DFT results

spinel Sn3N4 [Fd-3m, no. 227] / vdW-DF2 / isotropic shear modulus: 83.4 GPa / isotropic Young's modulus: 205 GPa / isotropic Poisson's ratio: 0.228 / elastic constant C11: 198 GPa / elastic constant C12: 89.1 GPa / elastic constant C13: 89.1 GPa; vs experiment: shear modulus 64 GPa (γ, spinel, nanoindentation)
LaNiO2 [P4/mmm] / vdW-DF-cx / isotropic shear modulus: 73.4 GPa / isotropic Young's modulus: 192 GPa / isotropic Poisson's ratio: 0.305 / elastic constant C11: 321 GPa / elastic constant C12: 131 GPa / elastic constant C13: 83.7 GPa
vuorelainenite (V2MnO4) / DFT (LDA) / isotropic shear modulus: 18.9 GPa / isotropic Young's modulus: 55.2 GPa / isotropic Poisson's ratio: 0.457
cubic perovskite TiSrO3 / PBE+D3 / isotropic shear modulus: 115 GPa / isotropic Young's modulus: 284 GPa / isotropic Poisson's ratio: 0.235 / elastic constant C11: 335 GPa / elastic constant C12: 99.7 GPa / elastic constant C13: 99.7 GPa; vs experiment: shear modulus 116.8 GPa, Young's modulus 285 GPa, Poisson's ratio 0.23, C11 319 GPa (cubic perovskite, 298 K), C12 102.5 GPa (cubic, single crystal)
β-FeB / RPBE / isotropic shear modulus: 138 GPa / isotropic Young's modulus: 353 GPa / isotropic Poisson's ratio: 0.278 / elastic constant C11: 356 GPa / elastic constant C12: 224 GPa / elastic constant C13: 166 GPa; vs experiment: Young's modulus 350 GPa, Poisson's ratio 0.15
α-Bi2Se3 / r2SCAN+D3 / isotropic shear modulus: 20.2 GPa / isotropic Young's modulus: 50.2 GPa / isotropic Poisson's ratio: 0.245 / elastic constant C11: 84.8 GPa / elastic constant C12: 23.8 GPa / elastic constant C13: 18.2 GPa; vs experiment: Bi2Se3 (R-3m): Young's modulus 110.2 GPa (Se-deficient, Bi-rich, c-axis-oriented film on InP(111), nanoindentation)
barringerite (Fe2P) / DFT (LDA) / isotropic shear modulus: 119 GPa / isotropic Young's modulus: 312 GPa / isotropic Poisson's ratio: 0.313 / elastic constant C11: 418 GPa / elastic constant C12: 236 GPa / elastic constant C13: 187 GPa
MgIn2S4 [Imma] / DFT (r2SCAN) / isotropic shear modulus: 29.4 GPa / isotropic Young's modulus: 77.6 GPa / isotropic Poisson's ratio: 0.320
rock-salt TiN [Fm-3m] / HSE06+D3 / isotropic shear modulus: 230 GPa / isotropic Young's modulus: 562 GPa / isotropic Poisson's ratio: 0.223 / elastic constant C11: 734 GPa / elastic constant C12: 141 GPa / elastic constant C13: 141 GPa; vs experiment: shear modulus 173 GPa (Brillouin scattering), Young's modulus 350 GPa, Poisson's ratio 0.25, C11 625 GPa (cubic), C12 165 GPa (cubic)
distorted-rutile NbO2 [I4_1/a, no. 88] / DFT (PBE) / isotropic shear modulus: 82.0 GPa / isotropic Young's modulus: 218 GPa / isotropic Poisson's ratio: 0.328 / elastic constant C11: 341 GPa / elastic constant C12: 121 GPa / elastic constant C13: 158 GPa; vs experiment: shear modulus 97.7 GPa (tetragonal, 298 K, Hill average from single-crystal constants, ultrasonic pulse), Poisson's ratio 0.319 (tetragonal, 296 K, Hill average from single-crystal constants, ultrasonic pulse), C11 433 GPa (low-temperature phase (distorted rutile), at low temperature), C12 93 GPa (single crystal, 293 K), C13 171 GPa (low-temperature phase (distorted rutile), single crystal, low temperature)
monoclinic V6O13 [C2/m, no. 12] / DFT (PBEsol) / isotropic shear modulus: 71.2 GPa / isotropic Young's modulus: 189 GPa / isotropic Poisson's ratio: 0.328 / elastic constant C11: 285 GPa / elastic constant C12: 176 GPa / elastic constant C13: 98.1 GPa
Na2Mg(CO3)2 [R-3] / HSEsol / isotropic shear modulus: 40.8 GPa / isotropic Young's modulus: 103 GPa / isotropic Poisson's ratio: 0.270 / elastic constant C11: 187 GPa / elastic constant C12: 49.3 GPa / elastic constant C13: 31.9 GPa
rock-salt YbSe [Fm-3m] / r2SCAN+D3 / isotropic shear modulus: 46.3 GPa / isotropic Young's modulus: 110 GPa / isotropic Poisson's ratio: 0.190 / elastic constant C11: 160 GPa / elastic constant C12: 9.0 GPa / elastic constant C13: 9.0 GPa
orthorhombic CdSb [Pbca, no. 61] / r2SCANh / isotropic shear modulus: 23.5 GPa / isotropic Young's modulus: 60.5 GPa / isotropic Poisson's ratio: 0.287 / elastic constant C11: 73.1 GPa / elastic constant C12: 34.5 GPa / elastic constant C13: 28.9 GPa
perovskite MgNaF3 [Pnma, no. 62] / r2SCAN+rVV10 / isotropic shear modulus: 47.7 GPa / isotropic Young's modulus: 120 GPa / isotropic Poisson's ratio: 0.253 / elastic constant C11: 154 GPa / elastic constant C12: 46.1 GPa / elastic constant C13: 58.5 GPa; vs experiment: shear modulus 46.7 GPa (single crystal, Brillouin spectroscopy)
c-BP / rVV10 / isotropic shear modulus: 162 GPa / isotropic Young's modulus: 362 GPa / isotropic Poisson's ratio: 0.119 / elastic constant C11: 337 GPa / elastic constant C12: 69.3 GPa / elastic constant C13: 69.3 GPa; vs experiment: shear modulus 157 GPa (polycrystal, derived from nanoindentation modulus and X-ray bulk modulus), Young's modulus 324 GPa, Poisson's ratio 0.19, C11 315 GPa (293 K), C12 100 GPa (zincblende, 298 K, Brillouin scattering)
forsterite (Mg2SiO4) [Pnma] / hybrid DFT (HSE06) / isotropic shear modulus: 81.3 GPa / isotropic Young's modulus: 202 GPa / isotropic Poisson's ratio: 0.241 / elastic constant C11: 202 GPa / elastic constant C12: 72.8 GPa / elastic constant C13: 67.4 GPa; vs experiment: shear modulus 81 GPa (forsterite), Young's modulus 201.39 GPa (forsterite), Poisson's ratio 0.242 (forsterite)
NdB6 [Pm-3m] / PBE0 / isotropic shear modulus: 111 GPa / isotropic Young's modulus: 278 GPa / isotropic Poisson's ratio: 0.248 / elastic constant C11: 489 GPa / elastic constant C12: 30.7 GPa / elastic constant C13: 30.7 GPa; vs experiment: C11 469 GPa (single crystal, 200 K, ultrasonic), C12 73 GPa (single crystal, 200 K, ultrasonic)
tetragonal CdSiP2 [I-42d, no. 122] / optB88-vdW / isotropic shear modulus: 39.0 GPa / isotropic Young's modulus: 99.8 GPa / isotropic Poisson's ratio: 0.280 / elastic constant C11: 116 GPa / elastic constant C12: 54.5 GPa / elastic constant C13: 60.5 GPa
LiGaO2 [Pna21] / hybrid DFT (HSE06) / isotropic shear modulus: 52.0 GPa / isotropic Young's modulus: 132 GPa / isotropic Poisson's ratio: 0.266 / elastic constant C11: 183 GPa / elastic constant C12: 70.1 GPa / elastic constant C13: 53.5 GPa
orthorhombic Cu2Y [Imma, no. 74] / LAK / isotropic shear modulus: 16.8 GPa / isotropic Young's modulus: 47.1 GPa / isotropic Poisson's ratio: 0.399 / elastic constant C11: 117 GPa / elastic constant C12: 56.7 GPa / elastic constant C13: 82.0 GPa
orthorhombic MnBaF4 [Cmc2_1, no. 36] / r2SCAN+rVV10 / isotropic shear modulus: 23.3 GPa / isotropic Young's modulus: 61.7 GPa / isotropic Poisson's ratio: 0.324 / elastic constant C11: 148 GPa / elastic constant C12: 43.4 GPa / elastic constant C13: 61.4 GPa
rock-salt YbS [Fm-3m, no. 225] / vdW-DF3-opt2 / isotropic shear modulus: 55.0 GPa / isotropic Young's modulus: 131 GPa / isotropic Poisson's ratio: 0.187 / elastic constant C11: 189 GPa / elastic constant C12: 9.9 GPa / elastic constant C13: 9.9 GPa
tetragonal InCuTe2 [I-42d, no. 122] / r2SCANh / isotropic shear modulus: 22.4 GPa / isotropic Young's modulus: 58.5 GPa / isotropic Poisson's ratio: 0.303 / elastic constant C11: 68.3 GPa / elastic constant C12: 40.6 GPa / elastic constant C13: 40.1 GPa; vs experiment: Young's modulus 64 GPa (chalcopyrite, ultrasound), Poisson's ratio 0.313
orthorhombic MgBaF4 [Cmc2_1, no. 36] / DFT (PBEsol) / isotropic shear modulus: 31.2 GPa / isotropic Young's modulus: 79.9 GPa / isotropic Poisson's ratio: 0.282 / elastic constant C11: 142 GPa / elastic constant C12: 36.7 GPa / elastic constant C13: 66.4 GPa; vs experiment: shear modulus 33.18 GPa (orthorhombic, 293 K, Hill average of measured single-crystal constants, ultrasonic pulse), Poisson's ratio 0.269 (orthorhombic, 293 K, Hill average of measured single-crystal constants, ultrasonic pulse)
zircon (ZrSiO4) / r2SCAN+D4 / isotropic shear modulus: 108 GPa / isotropic Young's modulus: 279 GPa / isotropic Poisson's ratio: 0.297 / elastic constant C11: 426 GPa / elastic constant C12: 67.3 GPa / elastic constant C13: 155 GPa; vs experiment: shear modulus 109.3 GPa (single crystal, 295 K, Voigt-Reuss-Hill average of measured adiabatic elastic constants), Young's modulus 172 GPa (zircon, approximate), Poisson's ratio 0.25 (zircon, 298 K), C11 423 GPa (zircon), C12 69.7 GPa (zircon, single crystal, 298 K, nonmetamict), C13 150.2 GPa (zircon)
rhombohedral Cr2O3 [R-3c, no. 167] / optB88-vdW / isotropic shear modulus: 101 GPa / isotropic Young's modulus: 262 GPa / isotropic Poisson's ratio: 0.297 / elastic constant C11: 317 GPa / elastic constant C12: 136 GPa / elastic constant C13: 176 GPa; vs experiment: shear modulus 123.2 GPa (eskolaite, single crystal, 298 K, isotropic average), Young's modulus 276 GPa (possibly elevated), Poisson's ratio 0.276 (α-Al2O3 type (trigonal), single crystal, 293 K, Hill average, ultrasonic pulse), C11 374 GPa (eskolaite, 298 K), C12 148 GPa (single crystal), C13 175 GPa (single crystal)
chalcopyrite ZnGeP2 [I-42d, no. 122] / vdW-DF-cx / isotropic shear modulus: 50.0 GPa / isotropic Young's modulus: 125 GPa / isotropic Poisson's ratio: 0.245 / elastic constant C11: 127 GPa / elastic constant C12: 57.7 GPa / elastic constant C13: 59.1 GPa
orthorhombic Bi2PbS4 [Pnma, no. 62] / DFT (r2SCAN) / isotropic shear modulus: 19.4 GPa / isotropic Young's modulus: 48.9 GPa / isotropic Poisson's ratio: 0.259 / elastic constant C11: 42.6 GPa / elastic constant C12: 20.2 GPa / elastic constant C13: 5.2 GPa
geversite (PtSb2) / r2SCAN+rVV10 / isotropic shear modulus: 72.6 GPa / isotropic Young's modulus: 182 GPa / isotropic Poisson's ratio: 0.254 / elastic constant C11: 254 GPa / elastic constant C12: 57.8 GPa / elastic constant C13: 57.8 GPa; vs experiment: C11 260 GPa (pyrite, single crystal, 298 K, ultrasonic pulse-echo), C12 68 GPa (pyrite, single crystal, 298 K, ultrasonic pulse-echo)
Pt [Fm-3m] / r2SCAN+rVV10 / isotropic shear modulus: 55.2 GPa / isotropic Young's modulus: 156 GPa / isotropic Poisson's ratio: 0.409 / elastic constant C11: 348 GPa / elastic constant C12: 255 GPa / elastic constant C13: 255 GPa; vs experiment: shear modulus 60.9 GPa (fcc, 298 K, annealed), Young's modulus 173 GPa (293 K, 99.9% Pt), Poisson's ratio 0.39 (298 K, annealed), C11 348.7 GPa (single crystal, 300 K, inelastic X-ray scattering), C12 250.7 GPa (fcc, 298 K)
fluorite CaF2 / r2SCAN+D3 / isotropic shear modulus: 45.3 GPa / isotropic Young's modulus: 117 GPa / isotropic Poisson's ratio: 0.289 / elastic constant C11: 175 GPa / elastic constant C12: 50.5 GPa / elastic constant C13: 50.5 GPa; vs experiment: shear modulus 42 GPa (polycrystal), Young's modulus 99 GPa (Kodak Irtran 3), Poisson's ratio 0.29 (cubic, polycrystal, 293 K), C11 165 GPa (293 K), C12 47 GPa (single crystal, 298 K)